DFT results

Crystal & Symmetry & Case & Theory & Remark & Result & observed \\
\hline
ZnV$_{7}$O$_{17}$ & C2/m, #12 & - & r2SCAN+U & - & calculated density 3.19 g/cc & - \\
SrCa$_{3}$Lu$_{8}$O$_{16}$ & P$\bar{4}$m2, #115 & - & HSE06 & - & calculated energy gap 5.25 eV & - \\
FeGa3 & P42/mnm & - & r²SCAN & - & ΔE$_{f}$ -0.10 eV atom⁻¹ & formation enthalpy -99.2 kJ/mol, or -0.257 eV/atom (powder, 298 K, direct synthesis calorimetry) \\
Cs$_{2}$TiW$_{3}$O$_{12}$ & R3m, #160 & (21$\bar{3}$1) surface plane & r²SCAN & - & surface energy σ 0.69 J/m^2 & - \\
HgTiO$_{3}$ & C2/m, #12 & - & r²SCAN & - & cell volume per atom 13.8 Å3/atom & - \\
YNi$_{6}$Si$_{6}$ & P$\bar{4}$b2, #117 & - & r²SCAN & - & shear modulus G 88 GPa; elastic modulus 227 GPa & - \\
LiCuNi8Co8Ga6O32 & P-4m2 & - & r²SCAN & - & cell volume per atom 9.5 Å3/atom & - \\
ZnGeO3 & Pnma & - & r²SCAN & - & ΔE$_{f}$ -1.67 eV atom⁻¹ & - \\
Ca$_{2}$BiBr & I4$_{1}$/amd, #141 & - & r²SCAN & - & cell volume per atom 32.5 Å3/atom & - \\
Pd$_{12}$Ag$_{6}$Tl & R$\bar{3}$, #148 & - & r²SCAN & - & ΔE$_{f}$ -0.09 eV atom⁻¹ & - \\
spinel GaV$_{2}$O$_{4}$ & Fd$\bar{3}$m, #227 & - & a learned potential, on slabs that it relaxed and DFT didn't & - & ⟨γ⟩_Wulff (MLIP-relaxed slabs, not DFT-relaxed) 1.48 J/m^2; relative area of the predominant {hkl} family on the equilibrium crystal shape (ECS), from MLIP-optimized slabs without DFT reoptimization 71 %; equilibrium morphology flatness from MLFF-optimised slabs without DFT re-optimisation 1; Wulff shape elongation (MLIP-relaxed slabs, no DFT relaxation) 1; Wulff shape sphericity (MLIP-relaxed slabs, no DFT relaxation) 0.89 & - \\
NaNd2FeO6 & Cm & - & r2SCAN+U & 4f moments left out & magnetic moment 0.00 Bohr magnetons per atom & - \\
Ti4Cu2O & Fd-3m & (311) surface & r²SCAN & - & surface energy σ 2.20 J/m^2 & - \\
orthorhombic Ga$_{2}$Se$_{3}$ & - & - & HSE06 & - & calculated energy gap 1.59 eV & Ga2Se3 (phase not stated): band gap 1.9 eV \\
TaFeIr$_{2}$Al$_{2}$ & P$\bar{3}$m1, #164 & - & r²SCAN & - & maximum local magnetic moment 1.75 μB; net magnetization 0.00 T; magnitude of the spin polarisation P at the Fermi energy 0.00 %; energy gain of the FM state over the most stable alternative spin configuration -56 meV per magnetic atom & - \\
LiCuMgSe$_{2}$ & P3m1, #156 & (11$\bar{2}$0) surface plane & r²SCAN & - & surface energy σ 0.54 J/m^2 & - \\